First-principles data

According to PET-MAD-S 1.6 (machine-learned potential), hexagonal AlY6Li in P-6m2, No. 187 has a volume per atom of 27.8 Å3/atom. At the PET-OMAD-S (machine-learned potential) level, monoclinic Ba2BiTaO6 (biaxial ε_∥ = -1.5%, (100) plane) shows a volume per atom of 15.3 Å3/atom. According to PBE, a 2D form of CoNbS4 (uniaxial ε = +1% along the shortest lattice translation) has an in-plane strain perpendicular to the loading direction of -0.208 %. According to SevenNet-0 (machine-learned potential), Pt2Ni2GeSi3 in Pm (-1.6% biaxial strain in the (001) plane) has an energy relative to the unstrained structure of 3.607 meV/atom and an avg. in-plane stress (+ = tension) of -2.550 GPa. At the PET-OMat-S (machine-learned potential) level, TaNb in Cmmm shows a B_0 of 176 GPa. According to HSE03, orthorhombic Ga3PAs2 in Imm2, No. 44 has a calculated bandgap energy of 1.30 eV. According to PBEsol, wurtzite beryllium oxide (shear strain of +2.25% between the [0001] and [11-20] directions) has an energy relative to the unstrained structure of 1.487 meV/atom and a tangential stress of 3.078 GPa. According to WC, MnCoPdNi in Pmm2 (+1% biaxial strain in the (010) plane) has a total magnetic moment per atom of 1.54 μB per atom. According to PBEsol, Na2PdC2 in P-3m1 (remark: without LO-TO splitting) has a highest optical phonon frequency at Γ of 1855 cm⁻¹. In experiments on it, the highest zone-centre phonon is 1862 cm⁻¹ (powder, Raman). At the PET-MAD-S 1.6 (machine-learned potential) level, orthorhombic TiSn3O8 in Immm, No. 71 (uniaxial strain ε = -4.5% along [100]) shows a frequency of the lowest Γ-point optical mode (negative values denote imaginary frequencies) of 81.81 cm⁻¹. According to vdW-DF-cx, CaAl2S4 in Fd-3m has a stiffness matrix element C44 of 31.44 GPa and a Poisson's ratio from the Hill-averaged bulk and shear moduli of 0.417. According to WC, monoclinic TiTaNbC3 in Pm, No. 6 (shear strain of +4.5% between the [001] and [100] directions) has a density of states within about 0.4 eV of the Fermi energy of 0.329 states/eV per atom. At the PBEsol level, tetragonal SrPbTi2O6 in I4mm, No. 107 shows an a-axis length of 5.504 Å, a lattice constant c of 7.984 Å, a crystallographic density D_x of 6.681 g/cm³ and a mean NN distance of 2.032 Å. According to HSE06@PBE, PbZnSnSe4 in I-4 has a calculated bandgap energy of 1.15 eV. According to r²SCAN+D3(BJ), orthorhombic Ga2SiO5 in Pnnm, No. 58 (biaxial ε_∥ = +1%, (010) plane) has a conduction-band effective mass of 0.36 m_e. According to revTPSS, β-MoGe2 in I4/mmm has a density of states within about 0.2 eV of the Fermi energy of 0.209 states/eV per atom and a Fermi-surface average of v_F of 4.026 10⁵ m/s. At the rev-vdW-DF2 level, hexagonal Mn2PbP2 in P6_3/mmc, No. 194 shows a crystallographic density D_x of 7.668 g/cm³, a mean NN distance of 2.387 Å, an a-axis length of 3.193 Å, a lattice constant c of 18.59 Å and a Pb-site bond length averaged over the 6 nearest neighbours of 2.887 Å. According to PBEsol, cubic Mg2CeLa in Fm-3m, No. 225 (+1% biaxial strain parallel to (001), zero out-of-plane strain) has a Fermi-surface average of v_F of 1.096 10⁵ m/s, a highest spin moment of any atom of 0.816 Bohr magnetons, an energy relative to the unstrained structure of 1.326 meV/atom and an avg. in-plane stress (+ = tension) of 0.756 GPa. At the RPBE level, Sr3NbTi2O9 in P4/mmm (-4.5% biaxial strain in the (001) plane) shows a calculated bandgap energy of 0.00 eV. At the LDA+U level, orthorhombic CuSe2NbO7 in Cmcm, No. 63 (remark: doubtful) shows a conduction-band effective mass of 0.73 m_e. According to revPBE, Zr3TaTi4Si8 in Pmm2 has a volume per atom of 16.4 Å3/atom. At the PBEsol level, tetragonal Sc2In2AlN5 in I4mm, No. 107 (remark: doubtful: it includes the strain energy of another functional's geometry) shows an enthalpy of formation of -0.95 eV atom⁻¹. According to PBEsol, trigonal In2GaAlO4 in P-3m1, No. 164 has a volume per atom of 12.2 Å3/atom. At the PBEsol level, Ga2Al3NP4 in Cm (-1.5% biaxial strain in the (100) plane, other dimensions held) (remark: doubtful) shows a m_h* (harmonic average over directions) of 0.324 m_e.